Mg3(BO3)(OH)2F in Pm by HSE -> computed energy band gap 5.8 eV
intermetallic ZrAuIn in F-43m by HSE -> computed energy band gap 0.7 eV
calcium titanium arsenide CaTiAs2 in R-3m by HSE -> computed energy band gap 0.0 eV
ordered SrSe0.25S0.75 in C2/m by GW (G₀W₀@HSE06) -> computed energy band gap 4.4 eV
strontium calcium molybdenum oxide Sr2CaMoO6 in P2_1/c by HSE -> computed energy band gap 3.8 eV [observed: optical gap = 2.7 eV (at room temperature, from the onset of optical absorption)]
BaSI in C2/m by HSE -> computed energy band gap 2.3 eV
magnesium cadmium oxide MgCd2O3 in Imm2 by HSE -> computed energy band gap 1.9 eV
lithium tin sulfide Li2SnS3 in C2/c by HSE -> computed energy band gap 2.3 eV [observed: band gap = 2.38 eV]
thorium nickel germanide ThNi5Ge2 in Immm, nonmagnetic calculation by r²SCAN -> computed energy band gap 0.0 eV
Cu2Au5 in C2/c by r²SCAN -> computed energy band gap 0.0 eV
In2GeSe in I-42d by HSE -> computed energy band gap 0.4 eV
K2Na4Zn2O5 in P42/mnm by HSE -> computed energy band gap 2.8 eV
intermetallic Mn2Ga3 in P4/m by r²SCAN -> computed energy band gap 0.0 eV
tantalum germanide TaGe in P2_13 by r²SCAN -> computed energy band gap 0.0 eV
KZnAs in P63/mmc by r²SCAN -> computed energy band gap 0.8 eV
Dy2Sn2O7 in Fd-3m by GW (G₀W₀@r2SCAN) (remark: 4f levels left out) -> computed energy band gap 5.2 eV